Simulation summary

We ran DFT-HSE06 on HfSe2 in P42/nmc (at 2 GPa) and found that its calculated Eg (direct) is 0.893 eV. Experiment gives HfSe2 (1T, P-3m1) at ambient pressure a smallest direct gap of 2.02 eV (reflectivity).
We ran DFT-PBE on rhombohedral LiNbO₃ in R3c ([0001] axis strained uniaxially by -0.8%) and found that its calculated Eg (direct) is 3.558 eV. Experiment gives unstrained LiNbO3 (R3c) a smallest direct gap of 4.0 eV (single crystal, 298 K, direct transition).
We ran r²SCANh on GeSi2 in P3m1 (-3% uniaxial strain along [0001]) and found that its calculated Eg (direct) is 1.498 eV.
When Bi1 O10 Ta1 V2 in Pm is calculated with DFT-PBEsol (remark: doubtful: the gap is so narrow that the bands may be crossed or inverted), the calculated Eg (direct) is 1.002 eV.
When ordered In₀.₅Ga₀.₅P in P3m1 (ε_biax = -0.8% in the (0001) plane) is calculated with HSE06@PBE, the calculated Eg (direct) is 1.248 eV. When unstrained In0.5Ga0.5P (alloy, F-43m) is measured, the band gap is 1.92 eV (298 K, totally disordered alloy, near 1:1 Ga:In).
We ran DFT (LDA) on Mg1 Pb1 S2 in R3m (pressurized to 3 GPa) and found that its calculated Eg (direct) is 1.540 eV.
We ran DFT (LDA) on 1T-HfS₂ (ε_biax = +1.6% in the (0001) plane) and found that its calculated Eg (direct) is 1.556 eV.
When Bi1 Ge1 Sb1 Te4 in R3m (ε_biax = -2% in the (0001) plane) is calculated with DFT-HSE06, the calculated Eg (direct) is 0.450 eV. In the lab, unstrained Bi1 Ge1 Sb1 Te4 (trigonal, R-3m) shows a band gap of 0.2 eV.
When spinel MnGa₂O₄ is calculated with MS2, the calculated Eg (direct) is 1.035 eV.
When Cs1 La1 S2 in R3̄m (ε_biax = +3% in the (0001) plane) is calculated with HSE06@PBE, the calculated Eg (direct) is 3.531 eV.
When AlGaMgO4 in R3m is calculated with DFT-PBE, the calculated Eg (direct) is 2.641 eV.
When Al1 Li1 O6 Sn2 in R3 is calculated with PBE+U, the calculated Eg (direct) is 2.633 eV.
When M'-YTaO4 in P2/c is calculated with WC, the calculated Eg (direct) is 4.374 eV. As measured, YTaO4 (C2/c) has an optical gap of 5.0 eV (single crystal, absorption edge from Tauc plots of polarized transmittance).
When antifluorite Be₂C ([110] axis strained uniaxially by -1.5%) is calculated with HSE06@PBE, the calculated Eg (direct) is 4.836 eV.
When Al1 B1 P2 in R3m is calculated with HSE06@PBE, the calculated Eg (direct) is 2.371 eV.
When 2H-SnS₂ in P3̄m1 (ε_biax = +1% in the (0001) plane) is calculated with PBE+D3(BJ) (remark: doubtful), the calculated Eg (direct) is 1.349 eV. As measured, unstrained SnS2 (CdI2 type (C6), P-3m1) has a smallest direct gap of 2.88 eV (direct transition, optical absorption).
When ordered NaCl₀.₈Br₀.₂ in R3̄m is calculated with PBEsol0, the calculated Eg (direct) is 6.140 eV.
We ran DFT-HSE06 on Ga1 In1 N3 Sc1 in P3m1 (ε_biax = -0.8% in the (101̄0) plane) and found that its calculated Eg (direct) is 3.053 eV.
We ran DFT (LDA) on S1 Te1 W1 in Pm (ε_biax = +2% in the (001) plane) and found that its calculated Eg (direct) is 0.489 eV.
We ran DFT-PBE on Ge3Si in P-4m2 (+0.75% uniaxial strain along [100]) (remark: doubtful: the gap is so narrow that the bands may be crossed or inverted) and found that its calculated Eg (direct) is 0.347 eV.
We ran HSE06@PBE on LaYO3 in P3m1 (-1.5% biaxial strain in the (10-10) plane) and found that its calculated Eg (direct) is 6.192 eV.
We ran DFT (LDA) on Se2 W1 in P6₃/mmc (cell parameters taken from HfSe₂) (remark: doubtful: the gap is so narrow that the bands may be crossed or inverted) and found that its calculated Eg (direct) is 0.722 eV. In the lab, unstrained Se2 W1 (2H, P63/mmc) shows a smallest direct gap of 1.78 eV (single crystal, 117 K, A exciton series limit, n = 2 to 5, thickness above 200 nm, exciton absorption series).
When Mo1 Se1 Te1 in P6̄m2 is calculated with HSE06@PBE, the calculated Eg (direct) is 1.073 eV.
When Hf2PtNiSn2 in R3m is calculated with GW (G0W0 from PBE), the calculated Eg (direct) is 1.430 eV.